compound, symmetry, case, functional, remark, volume [Å³/atom], measured
A15 Ta3Ge, -, -, optB88-vdW, -, 17.4, -
TiNbCN, No. 8, -1.5% isotropic strain within the (001) plane, PBEsol, -, 10.0, -
hexagonal diamond Si, P63/mmc, +4.5% biaxial strain in the (0001) plane, LDA, -, 21.5, unstrained Si (Fd-3m): volume 20.02 Å³/atom (diffraction)
NbMg, No. 221, -, MACE-MPA-0 (machine-learned potential), -, 18.7, -
GeSiO4, No. 3, -, r2SCAN, -, 13.1, -
rock-salt PbTe, Fm-3m, -, r2SCAN, -, 34.7, volume 33.60 Å³/atom (diffraction)
Co2Si, No. 194, -, PBEsol, -, 10.4, Co2Si (Pnma): volume 10.89 Å³/atom (diffraction)
α-Ta, -, -1% isotropic strain within the (001) plane, spline MEAM (force field), -, 18.2, unstrained Ta (Im-3m): volume 18.06 Å³/atom (diffraction)
AgScP2O7, I-4m2, at 2.5 GPa, PW91, -, 10.8, -
TaMo3S6Se2, No. 44, under uniaxial strain of +1% in the [100] direction, PBE+D3(BJ), -, 18.3, -
InH3, P-3m1, at 12 GPa, MACE-MPA-0 (machine-learned potential), -, 9.3, -
Sn3Ge5, No. 156, under uniaxial strain of +0.75% in the [11-20] direction, MACE-MPA-0 (machine-learned potential), -, 27.8, -
Sn3SSeTe, No. 5, -, PET-OMat-S (machine-learned potential), -, 28.8, -
SbB2N3, R-3c, -, vdW-DF2, doubtful: it relaxed to a cell whose proportions differ from the given one's by over 8%, 13.2, -
Al4Te2SeS, Pm, -, MACE-MPA-0 (machine-learned potential), -, 29.1, -
Ba2ZrTiO6, No. 225, +1.6% isotropic strain within the (110) plane, SevenNet-l3i5+D3(BJ) (machine-learned potential), -, 14.2, -